With DFT (PBEsol), we obtain for HfFeGa2 in Cmcm (remark: without LO-TO splitting) a highest optical phonon frequency at Γ of 265 cm⁻¹.

Calculations on YNiAl4Ga2 in R-3m with DFT (PBEsol) (remark: without LO-TO splitting) yield a highest optical phonon frequency at Γ of 304 cm⁻¹.

With rVV10, we obtain for C5H5NO3 in Pnma (pressurized to 1 GPa) (remark: without LO-TO splitting) a highest optical phonon frequency at Γ of 3138 cm⁻¹.

Calculations on Rb4PtAs2 in R-3m with DFT-LDA (remark: without LO-TO splitting) yield a highest optical phonon frequency at Γ of 271 cm⁻¹.

With DFT (PBEsol), we obtain for NaTaO3 (sodium tantalate) in Cmcm (remark: without LO-TO splitting) a highest optical phonon frequency at Γ of 941 cm⁻¹.

With HSE06+D3, we obtain for Cl in Cmce (remark: without LO-TO splitting) a highest optical phonon frequency at Γ of 560 cm⁻¹. In the lab, it shows a highest zone-centre phonon of 539 cm⁻¹ (Raman spectroscopy).

With PET-OMat-S (machine-learned potential), we obtain for Pb5Se4Te in I4/mmm (remark: without LO-TO splitting) a highest optical phonon frequency at Γ of 133 cm⁻¹.

With MACE-MPA-0 (machine-learned potential), we obtain for Ag4Zn2Sn2SOTe6 in Cm (remark: without LO-TO splitting) a highest optical phonon frequency at Γ of 412 cm⁻¹.